Computed values

At the PBE+D3 level, anatase-type SnO2 shows a theoretical lowest direct band-gap energy E_dir of 1.726 eV. When SnO2 (P42/mnm) is measured, the band gap is 3.6 eV (300 K, optical).